| crystal | symmetry | measured | functional | theoretical band gap [eV] |
|---|---|---|---|---|
| BaCe4O6 | Cmcm | - | GGA-PBEsol | 0.00 |
| orthorhombic Ba2AgTaO5 | Cmcm, No. 63 | - | HSE | 2.78 |
| orthorhombic Cs2HfTe3 | Cmcm, No. 63 | - | r²SCAN | 1.30 |
| orthorhombic LaTa3O9 | Pnma, No. 62 | LaTa3O9 (perovskite): band gap 3.87 eV | HSE | 4.33 |
| tetragonal LiMg4RhF12 | I41md, No. 109 | - | r²SCAN | 2.57 |
| monoclinic OsC2O2I2 | P21/c, No. 14 | - | HSE | 3.26 |
| cubic CsGe | P-43n, No. 218 | - | HSE | 1.95 |
| rhombohedral CdHfO3 | R-3, No. 148 | - | HSE | 4.56 |
| alpha-CdSO4 | Pmn21 | - | HSE | 5.33 |
| CdZn3O4 | P3m1 | CdZn3O4 (alloy, P63mc): band gap 2.46 eV (film, near-band-edge luminescence) | HSE | 1.75 |
| monoclinic Rb2ZnBeFeTe4 | C2/c, No. 15 | - | HSE | 1.82 |
| rhombohedral LiTa(BO3)2 | R-3, No. 148 | - | HSE | 5.79 |
| verneite (Na2Ca3Al2F14) | - | - | HSE | 9.60 |
| Sr3Ni2GeSi3O15 | Cc | - | r²SCAN | 0.00 |
| monoclinic LaBi5O9 | Cm, No. 8 | - | HSE | 2.13 |
| orthorhombic B5As3S3 | Pna21, No. 33 | - | HSE | 2.30 |